Calculations on RbNaAuBr4 (space group Pmmm) with DFT-r2SCAN yield a mean atomic volume of 33.2 Å³/atom. With DFT-r2SCAN, we obtain for NaAgGa2S4 (space group I-42m) a mean atomic volume of 22.1 Å³/atom. With DFT-PBEsol, we obtain for monoclinic yttrium(III) oxide (space group C2/m) (at a pressure of 10 GPa) a mean atomic volume of 12.7 Å³/atom. Experimentally, Y2O3 (Ia-3) at ambient pressure has a volume of 15.07 Å³/atom (298 K, diffraction). Calculations on TaWS5 (space group C2/c) (at a pressure of 4.5 GPa) with PET-OMat-S (machine-learned potential) yield a mean atomic volume of 21.0 Å³/atom. With PET-OMat-S (machine-learned potential), we obtain for Eu2H3Cl (space group P-3m1) (+0.8% biaxial strain in the (0001) plane) a mean atomic volume of 16.2 Å³/atom. Calculations on C4H4Cl2 (space group P-1) (at a pressure of 3 GPa) with r²SCAN+D3(BJ) yield a mean atomic volume of 10.9 Å³/atom. Calculations on Ta2Sn (space group I4/mmm) with DFT-HSE06 yield a mean atomic volume of 18.9 Å³/atom. Calculations on Ta2Cu (space group Fmmm) with DFT-r2SCAN yield a mean atomic volume of 16.0 Å³/atom. With DFT-r2SCAN, we obtain for MgCoNi3O8 (space group R-3m) (-1.5% biaxial strain in the (11-20) plane) a mean atomic volume of 9.8 Å³/atom. With PET-OMat-S (machine-learned potential), we obtain for Al2NP (space group R3m) a mean atomic volume of 15.2 Å³/atom. With SevenNet-0 (machine-learned potential), we obtain for Heusler TiRu2Ga (space group Fm-3m) a mean atomic volume of 14.3 Å³/atom. With TM, we obtain for SbNiF6 (space group R-3) a mean atomic volume of 12.9 Å³/atom. Calculations on chalcopyrite CuBSe2 (+0.5% (100) biaxial strain) with PET-OMat-S (machine-learned potential) yield a mean atomic volume of 17.3 Å³/atom. Calculations on Hf3GaC (space group Pm-3m) with TPSS yield a mean atomic volume of 17.3 Å³/atom. With MEAM (force field), we obtain for Mn4Co3Fe (space group P4/mmm) a mean atomic volume of 11.5 Å³/atom. With DFT-r2SCAN, we obtain for Nb3W (space group Immm) a mean atomic volume of 17.4 Å³/atom. Calculations on Nb2Co3Al3 (space group P4mm) (uniaxial strain ε = +2.25% along [110]) with PET-MAD-S 1.6 (machine-learned potential) yield a mean atomic volume of 13.7 Å³/atom. With optB88-vdW, we obtain for CBrN (space group I4mm) a mean atomic volume of 24.9 Å³/atom. With DFT-PBEsol, we obtain for Ca3La6BC2Sn3 (space group C2/m) a mean atomic volume of 26.7 Å³/atom. Calculations on Sn2TiSSe5 (space group P3m1) with r²SCAN+rVV10 yield a mean atomic volume of 24.6 Å³/atom. Calculations on ordered Ta0.5Nb0.5As (space group Imm2) (-1.2% (001) biaxial strain) with DFT-PBEsol yield a mean atomic volume of 16.9 Å³/atom. With DFT-HSE06, we obtain for Nb2CoNi2Si4 (space group P3m1) a mean atomic volume of 14.4 Å³/atom. Calculations on barium yttrium niobate (space group Fm-3m) (uniaxial strain ε = +1% along [111]) with DFT-PBEsol yield a mean atomic volume of 14.9 Å³/atom. Experimentally, unstrained Ba2YNbO6 (Fm-3m) has a volume of 14.99 Å³/atom (diffraction). With DFT-HSE06, we obtain for KAgO2 (space group C2/c) a mean atomic volume of 20.1 Å³/atom. With DFT-r2SCAN, we obtain for Co2NiAl5 (space group I4mm) (+2.4% uniaxial strain along [100]) a mean atomic volume of 12.4 Å³/atom. With DFT-PBEsol, we obtain for Pu2Ni (space group P-62m) (remark: not the ground state) a mean atomic volume of 20.1 Å³/atom. With r²SCAN+D3(BJ), we obtain for Mg3Sn2ZnO6 (space group P4mm) (at 1.5 GPa) a mean atomic volume of 14.8 Å³/atom. With MACE-MPA-0 (machine-learned potential), we obtain for InBiS2 (space group R-3m) (+1.6% (0001) biaxial strain) a mean atomic volume of 26.7 Å³/atom. With vdW-DF-cx, we obtain for CrO2 (space group R3m) a mean atomic volume of 9.4 Å³/atom. Experiment gives CrO2 (P42/mnm) a volume of 9.50 Å³/atom (diffraction). With DFT-r2SCAN, we obtain for Cs2HgSnS4 (space group C2) a mean atomic volume of 32.9 Å³/atom. With r²SCAN+rVV10, we obtain for ZrMoS2Te2 (space group P-6m2) a mean atomic volume of 22.6 Å³/atom. Calculations on Nd2FeRhO6 (space group P4/mmm) with PET-OMat-S (machine-learned potential) yield a mean atomic volume of 12.2 Å³/atom.